{"formula": "BaHfS3", "sg": "No. 12", "xc": "PET-OMAD-S (machine-learned potential)", "lowest optical phonon at the zone centre (negative if imaginary) [cm⁻¹]": -34.57}
{"formula": "Na2SnO3", "sg": "No. 15", "xc": "SevenNet-l3i5 (machine-learned potential)", "formation energy [eV per atom]": -1.66, "experimental value": "Na2SnO3 (phase not stated): formation enthalpy -276 kcal/mol, or -1.99 eV/atom (298 K)"}
{"formula": "SrGeS2", "sg": "No. 166", "xc": "r2SCAN", "remark": "without LO-TO splitting", "highest zone-center phonon frequency [cm⁻¹]": 256}
{"formula": "LaScRh", "sg": "P4/nmm", "xc": "PBEsol", "volume [Å³ per atom]": 23.0}
{"formula": "ordered ZrCuGe0.5Si0.5As", "sg": "No. 115", "xc": "r2SCAN", "volume [Å³ per atom]": 16.4}
{"formula": "Ta2WMoC4", "sg": "Pmm2", "case": "on the lattice of Ta2WMoN4", "xc": "r2SCAN", "electron-phonon coupling constant λ": 1.266, "electrons' mean free path at 300 K [nm]": 2.632}
{"formula": "Ba2SrTi3O9", "sg": "No. 156", "xc": "PBEsol", "volume [Å³ per atom]": 12.4}
{"formula": "ordered Si0.625Ge0.375", "sg": "No. 1", "xc": "r2SCAN", "remark": "without LO-TO splitting", "highest zone-center phonon frequency [cm⁻¹]": 442}
{"formula": "VO3", "sg": "No. 166", "xc": "HSE06", "calculated band gap [eV]": 0.00}
{"formula": "W3Cu2", "sg": "I4/mmm", "xc": "HSE12s+SOC", "calculated band gap [eV]": 0.00}
{"formula": "MgCd2SeSTe", "sg": "No. 8", "case": "biaxially strained by +3% in the (001) plane", "xc": "r2SCAN", "remark": "without LO-TO splitting", "highest zone-center phonon frequency [cm⁻¹]": 313}
{"formula": "La3Sn", "sg": "No. 139", "xc": "AM05", "volume [Å³ per atom]": 30.4, "experimental value": "La3Sn (Pm-3m): volume 33.65 Å³/atom (diffraction)"}